First-principles data

1. MgZnO₂ in Pmn2₁, orthorhombic, at 5 GPa: GW (G0W0 from PBE) calculated direct gap E_g,dir 3.672 eV [lab value: MgZnO2 (alloy, P63mc): band gap 4.5 eV (film)]
2. tetragonal zirconia: PBE calculated direct gap E_g,dir 4.139 eV [lab value: ZrO2 (tetragonal, P42/nmc): smallest direct gap 5.87 eV (film, nanostructure, 5 nm layers in Al2O3 nanolaminate, Al2O3 absorption subtracted, optical transmission and reflection)]
3. trigonal Se in P3221, +3% uniaxial strain along [11-20]: HSE06@PBE calculated direct gap E_g,dir 1.168 eV [lab value: unstrained Se (P3221): smallest direct gap 1.95 eV (at an unstated temperature)]
4. In₂S₃ (indium sulfide) in R3̄m, rhombohedral, +1.5% biaxial strain in the (0001) plane, other dimensions held: HSE06@PBE calculated direct gap E_g,dir 1.785 eV [lab value: unstrained In2S3 (β, I41/amd): smallest direct gap 2.0 eV (300 K, optical)]
5. K2NiF4-type Sr₂ZrO₄, -0.5% uniaxial strain along [110]: HSE06@PBE calculated direct gap E_g,dir 5.327 eV
6. HfZrTi₂S₈ in P2/m, monoclinic: optB88-vdW calculated direct gap E_g,dir 0.297 eV
7. dolomite-type CaB₂SnO₆, at 12 GPa: rSCAN calculated direct gap E_g,dir 5.676 eV
8. SiGe in P-6m2: PBEsol calculated direct gap E_g,dir 0.602 eV
9. Pb4S2SeTe in Pm, +1.5% biaxial strain in the (100) plane: r²SCAN+rVV10 calculated direct gap E_g,dir 0.635 eV
10. HfZrTiSe₆, 2D slab, +0.75% biaxial strain in its plane: HSE06 calculated direct gap E_g,dir 1.391 eV
11. GaScO₃ in R3c, rhombohedral, on the lattice of GaAlO3: HSEsol calculated direct gap E_g,dir 7.323 eV
12. PbCdS₂O₆ in Pm, monoclinic, -0.75% biaxial strain in the (001) plane: PBEsol calculated direct gap E_g,dir 3.198 eV
13. Li₂PbHfSe₄ in Pmm2, orthorhombic, at 2 GPa: GW (G0W0 from PBE) calculated direct gap E_g,dir 1.152 eV
14. WMo₃Se₂Te₆ in Imm2, orthorhombic: HSE06 calculated direct gap E_g,dir 1.060 eV
15. MgSnSSe in P6̄m2, hexagonal: PBE0@PBE calculated direct gap E_g,dir 1.916 eV
16. HfSi₂N₄ in Cc, monoclinic: HSE06@PBE calculated direct gap E_g,dir 3.348 eV
17. 3C-SiC in F-43m: HSE06 calculated direct gap E_g,dir 5.744 eV [lab value: smallest direct gap 6.0 eV (3C, 298 K)]
18. SnSiO₄ in P6₃mc, hexagonal: SCAN calculated direct gap E_g,dir 3.474 eV
19. CaZnO₂ in I4₁/amd, tetragonal: PBE+D3(BJ) calculated direct gap E_g,dir 2.960 eV
20. NaLaHf₂O₆ in P4/mmm, tetragonal, at 9 GPa: PBEsol calculated direct gap E_g,dir 3.810 eV
21. B-niobium pentoxide: HSE06@PBE calculated direct gap E_g,dir 4.635 eV [lab value: Nb2O5 (orthorhombic, Pbam): band gap 3.5 eV]
22. HfSnO4 in Cmmm, +1.6% biaxial strain in the (010) plane, other dimensions held: GW (G0W0 from PBE) calculated direct gap E_g,dir 3.635 eV
23. HgSbNI₂ in Amm2, orthorhombic: PBE0@PBE calculated direct gap E_g,dir 3.045 eV
24. Ge₃SiO₈ in C2, monoclinic, +3% uniaxial strain along [100], other dimensions held: PBE calculated direct gap E_g,dir 3.567 eV